{"compound": "BaB2MnO6", "space_group": "No. 167", "method": "r2SCAN", "maximum atom-resolved spin moment [Bohr magnetons]": 2.930}
{"compound": "Eu4Ag3InAs4", "space_group": "P-6m2", "method": "MACE-MPA-0 (machine-learned potential)", "remark": "without LO-TO splitting", "maximum zone-center phonon frequency (no LO-TO splitting) [cm-1]": 202}
{"compound": "Ga5AlN6", "space_group": "No. 157", "method": "HSE03", "calculated E_g^dir [eV]": 3.136}
{"compound": "TiWO5", "space_group": "No. 38", "system": "+4.5% axial strain along [001] at fixed cross-section", "method": "r2SCAN", "ΔE vs. the undeformed cell [meV atom⁻¹]": 20.47, "uniaxial tensile stress (negative in compression) [GPa]": 10.17}
{"compound": "AgBiCl4", "system": "sheet", "method": "PBE", "calculated band gap E_g [eV]": 1.72}
{"compound": "KScSn2O6", "space_group": "No. 123", "method": "MACE-MPA-0 (machine-learned potential)", "V/N [Å3/atom]": 13.1}
{"compound": "FeNbTe2Se2", "space_group": "P-6m2", "method": "r2SCAN", "density of states N(E) averaged over approximately E_F ± 0.2 eV [states/eV per atom]": 0.642, "electron spin polarization in an energy window around E_F [%]": -26.30, "maximum atom-resolved spin moment [Bohr magnetons]": 3.003}
{"compound": "ordered Hg0.5Zn0.5S", "space_group": "No. 160", "system": "under 6 GPa", "method": "HSE06@PBE", "calculated band gap E_g [eV]": 1.48}
{"compound": "ordered Sn0.1Ge0.7Si0.2", "space_group": "No. 160", "system": "+1.5% isotropic strain within the (0001) plane", "method": "PBE", "V/N [Å3/atom]": 24.8}
{"compound": "Ge3Si3N8", "space_group": "R3", "system": "-3.6% biaxial strain in the (0001) plane", "method": "PBEsol", "remark": "doubtful", "ΔE vs. the undeformed cell [meV atom⁻¹]": 46.20}
{"compound": "PbSi5", "space_group": "No. 12", "method": "PET-OMat-S (machine-learned potential)", "incompressibility [GPa]": 68}
{"compound": "ordered Hf0.5Zr0.5O2", "space_group": "No. 125", "system": "keeping the HfTiO4 lattice", "method": "GLLB-SC", "effective mass of electrons [m_0]": 0.86}
{"compound": "Cu2PbO2", "space_group": "C2/c", "system": "-1.5% biaxial strain in the (010) plane", "method": "SevenNet-0 (machine-learned potential)", "ΔE vs. the undeformed cell [meV atom⁻¹]": 1.798, "average of the two in-plane principal stresses (tension taken as positive) [GPa]": -1.253}
{"compound": "Hf3Nb5N8", "space_group": "No. 42", "system": "-1.5% isotropic strain within the (001) plane", "method": "PBE", "calculated band gap E_g [eV]": 0.00}
{"compound": "Zn2HfPbO6", "space_group": "R3", "method": "SevenNet-l3i5+D3(BJ) (machine-learned potential)", "G_VRH [GPa]": 56.46, "VRH Young's modulus [GPa]": 150.9, "C11 [GPa]": 255.9, "C12 [GPa]": 132.4, "C13 [GPa]": 106.5, "C33 [GPa]": 197.3}
{"compound": "B1 CdO", "method": "r2SCAN+D3(BJ)", "remark": "doubtful: the gap is so narrow that the bands may be crossed or inverted", "calculated band gap E_g [eV]": 0.09, "measured": "band gap = 0.8 eV"}
{"compound": "anatase-type ZrO2", "method": "LDA", "total energy relative to the CaF₂-type structure [meV atom⁻¹]": 54.62}
{"compound": "β-Si3N4", "system": "-0.8% isotropic strain within the (11-20) plane", "method": "PBEsol", "V/N [Å3/atom]": 10.4, "measured": "unstrained Si3N4 (P63/m): volume = 10.39 Å³/atom (150 K, diffraction)"}
{"compound": "YGaN2", "space_group": "No. 166", "method": "PBE", "V/N [Å3/atom]": 12.2}
{"compound": "Mg2SSe", "space_group": "R3m", "method": "LDA", "remark": "doubtful: it includes the strain energy of another functional's geometry", "formation energy per atom [eV/atom]": -1.36}
{"compound": "Pt3PdSi4", "space_group": "No. 6", "method": "PBEsol", "avg. NN distance at the Pd site (10 neighbors) [Å]": 2.660}
{"compound": "Mg2Cd4S3Se3", "space_group": "No. 156", "system": "under 4 GPa", "method": "LDA", "effective mass of electrons [m_0]": 0.13}
{"compound": "YGaAlN3", "space_group": "Cm", "system": "+3% uniaxial strain along [100]", "method": "PBEsol", "calculated band gap E_g [eV]": 2.40}
{"compound": "Sc2InAlN4", "space_group": "P2/m", "method": "PBEsol", "formation energy per atom [eV/atom]": -1.26}